Calculated properties

At the SCAN level, SnSiGe2 (P3m1) shows a D(E) averaged from about 0.4 eV below to about 0.4 eV above E$_{F}$ of 0.062 states/eV per atom. At the r2SCAN+D3(BJ) level, a sheet of InGaS2 (two layers, parallel, S over S) (remark: doubtful) shows an ionisation energy of 6.73 eV. According to r2SCAN+rVV10, a two-dimensional crystal of PtSSe (2L, θ = 180°, Se atop Se) (remark: doubtful) has a conduction band minimum below the vacuum level of 5.33 eV. At the DFT-PBE level, hexagonal BiPt$_{2}$Sn (P$\bar{6}$m2) shows a ΔH$_{f}$ of -0.39 eV atom⁻¹. At the PBE+D3(BJ) level, a sheet of AsSbSe2Te (two layers, turned 180°, Se over Te) shows a lattice parameter along the a axis of 3.961 angstrom, a mean NN distance of 2.773 angstrom, a vertical height h between the lowest and highest atoms of 16.54 angstrom and a vertical separation of the two layer centers of 9.577 angstrom. At the DFT-PBEsol level, hexagonal LiS$_{2}$Sc (P$\bar{6}$m2) (remark: doubtful) shows an electron effective mass m* of 1.00 m_0. At the MACE-MPA-0+D3(BJ) (machine-learned potential) level, orthorhombic ordered In$_{0.75}$Al$_{0.25}$As (Amm2) shows a volume per atom of 27.0 Å^3/atom. At the DFT-PBE level, hexagonal C$_{2}$SbTa (P6$_{3}$mc) (remark: doubtful: it includes the strain energy of another functional's geometry) shows a ΔH$_{f}$ of 0.62 eV atom⁻¹. According to RPBE+D3, tetragonal AgAu (P4/mmm) (1:1 superlattice) has a D(E) averaged from about 0.4 eV below to about 0.4 eV above E$_{F}$ of 0.256 states/eV per atom. According to DFT-PBE, orthorhombic NiPtSi$_{2}$ (Pmn2$_{1}$) (remark: doubtful: the average over energy may be far from the value at the Fermi level itself, and can even change the other way) has a D(E) averaged from about 0.4 eV below to about 0.4 eV above E$_{F}$ of 0.298 states/eV per atom. According to MACE-MPA-0 (machine-learned potential), 2H delafossite CuGaO$_{2}$ has a ΔH$_{f}$ of -1.47 eV atom⁻¹. According to BLYP, monoclinic ordered ZnSe$_{0.5}$S$_{0.5}$ (Cm) (remark: doubtful: it includes the strain energy of another functional's geometry) has a ΔH$_{f}$ of -0.78 eV atom⁻¹. At the RPBE level, tetragonal CHfN$_{2}$NbZr (P4/mmm) (1:1 superlattice) shows a D(E) averaged from about 0.4 eV below to about 0.4 eV above E$_{F}$ of 0.334 states/eV per atom. According to DFT-PBEsol, tetragonal CoNi$_{4}$ (I4/m) has a computed E$_{g}$ of 0.00 eV. At the DFT-r2SCAN level, monoclinic ordered Cd$_{0.25}$Hg$_{0.25}$Zn$_{0.5}$Se$_{0.5}$Te$_{0.5}$ (Pm) (1:1 superlattice) shows a hole effective mass m$_{h}$* harmonically averaged over directions of 0.165 m_0. At the EAM (force field) level, trigonal CoCu$_{3}$Pt$_{2}$ (P3m1) shows an incompressibility of 155 GPa. At the DFT-PBE level, monoclinic ordered Sn$_{0.5}$Ge$_{0.5}$Te$_{0.5}$Se$_{0.5}$ (Cm) (2:2 superlattice) shows a mass density of 5.815 g/cm^3, a mean NN distance of 2.809 angstrom, a lattice parameter along the a axis of 7.712 angstrom, a b of 4.249 angstrom, a lattice constant c of 14.15 angstrom and an angle β between the conventional lattice vectors a and c of 101.4 °. According to PET-MAD-S 1.6 (machine-learned potential), Li2Al3Ag3 (Pmmm) (1 + 1 superlattice) has an incompressibility of 71 GPa. At the DFT-PBE level, orthorhombic ordered GaSb$_{0.5}$As$_{0.5}$ (Pmn2$_{1}$) (2:2 superlattice) shows a mass density of 5.191 g/cm^3, a mean NN distance of 2.542 angstrom, a lattice parameter along the a axis of 4.241 angstrom, a b of 8.498 angstrom, a lattice constant c of 5.966 angstrom and an average distance d$_{avg}$ from Sb to the 4 nearest atoms of 2.668 angstrom. According to PBE+D3(BJ), a sheet of SbGaSe2S (two layers, parallel, Se over Se) has a lattice parameter along the a axis of 3.827 angstrom, a mean NN distance of 2.626 angstrom, a vertical height h between the lowest and highest atoms of 15.38 angstrom and a vertical separation of the two layer centers of 9.069 angstrom. At the MACE-MPA-0 (machine-learned potential) level, Al3P2As (Cm) shows a volume per atom of 21.6 Å^3/atom. At the SCAN level, a sheet of GeC (two layers, parallel, C over C) shows an ionisation energy of 4.87 eV. According to MACE-MPA-0 (machine-learned potential), hexagonal MnSb (P6$_{3}$/mmc) has a ΔH$_{f}$ of -0.06 eV atom⁻¹. In the lab, MnSb (P63/mmc) shows a formation enthalpy of -50 kJ/mol (298 K, thermochemical tables). According to DFT-PBEsol, tetragonal GaRe$_{3}$ (I4/mmm) has a D(E) averaged from about 0.4 eV below to about 0.4 eV above E$_{F}$ of 0.986 states/eV per atom.